formula; space group; functional; V(300 K) from PBEsol including phonons [Å^3/atom]; experiment
Yb2Pb; P63/mmc; PBEsol, at 300 K with vibrations; 28.59; Yb2Pb (Pnma): volume = 31.09 Å³/atom (diffraction)
elpasolite Cs₂KVF₆; -; PBEsol, at 300 K with vibrations; 18.73; volume = 18.51 Å³/atom (diffraction)
CaPdAs; P6̄m2, hexagonal; PBEsol, at 300 K with vibrations; 20.88; -
Dy₂Tl₅In; I4/mmm, tetragonal; PBEsol, at 300 K with vibrations; 25.59; -
LiLuCo₂B₈; Amm2, orthorhombic; PBEsol, at 300 K with vibrations; 8.61; -
Ca₅Ga₃; I4/mcm, tetragonal; PBEsol, at 300 K with vibrations; 28.69; -
LaB₂C₄; C2/c, monoclinic; PBEsol, at 300 K with vibrations; 12.00; -
La₃TiBi₅; P6₃/mcm, hexagonal; PBEsol, at 300 K with vibrations; 29.05; volume = 29.26 Å³/atom (293 K, diffraction)
NdRe₄Si₂; Cmmm, orthorhombic; PBEsol, at 300 K with vibrations; 16.81; -
Li₂NiPb; F4̄3m, cubic; PBEsol, at 300 K with vibrations; 15.34; -
Hg₃Tl; Pm3̄m, cubic; PBEsol, at 300 K with vibrations; 26.18; volume = 24.72 Å³/atom (diffraction)
Y₄PdGa₁₂; Im3̄m, cubic; PBEsol, at 300 K with vibrations; 18.41; -
AgZnAl; Pnma; PBEsol, at 300 K with vibrations; 15.78; -
Hf₅GaSn₃; P6₃/mcm, hexagonal; PBEsol, at 300 K with vibrations; 20.37; -
NaPdSn; Pnma, orthorhombic; PBEsol, at 300 K with vibrations; 21.69; -
YbRu₂Si₂; I4/mmm, tetragonal; PBEsol, at 300 K with vibrations; 16.38; -
zinc-blende ZnSe; F-43m; PBEsol, at 300 K with vibrations; 22.54; volume = 22.55 Å³/atom (diffraction)
ZrOsSb; F4̄3m, cubic; PBEsol, at 300 K with vibrations; 21.05; -
CaNbN2; R-3m; PBEsol, at 300 K with vibrations; 11.99; -
ThSi; Pnma, orthorhombic; PBEsol, at 300 K with vibrations; 23.73; volume = 24.08 Å³/atom (diffraction)
LiW₂O₆; Immm, orthorhombic; PBEsol, at 300 K with vibrations; 11.67; -
Ti₃Mo₂Ga₃H; P6₃/mcm, hexagonal; PBEsol, at 300 K with vibrations; 14.11; -
SrCaTl14; P4mm; PBEsol, at 300 K with vibrations; 29.09; -
ThCr₂B₆; Immm, orthorhombic; PBEsol, at 300 K with vibrations; 9.38; volume = 9.67 Å³/atom (diffraction)